Computed values

DFT-HSE06 gives RbMgPuCl6 (space group P-31c) a calculated energy band gap of 3.62 eV.
DFT-HSE06 predicts that yttrium nickel manganite (space group C2/m) has a calculated energy band gap of 2.77 eV. Measurements on Y2NiMnO6 (monoclinic B-site ordered double perovskite, P21/c) find a band gap of 1.68 eV (ceramic, UV-visible absorption).
r2SCAN+rVV10 gives Cs2NbBr4F2 (space group C2/m) a calculated energy band gap of 1.36 eV.
DFT-HSE06 predicts that O4VZr (space group C2/m) has a calculated energy band gap of 3.11 eV.
DFT-HSE06 predicts that AuCaRh (space group Imma) has a calculated energy band gap of 0.00 eV.
DFT-HSE06 gives H6PmRh (space group R-3m) (remark: 4f levels left out) a calculated energy band gap of 2.12 eV.
DFT-HSE06 gives AgSiP (space group R3m) a calculated energy band gap of 1.37 eV.
DFT-HSE06 predicts that As2Au2K3Rb (space group Pm) has a calculated energy band gap of 1.55 eV.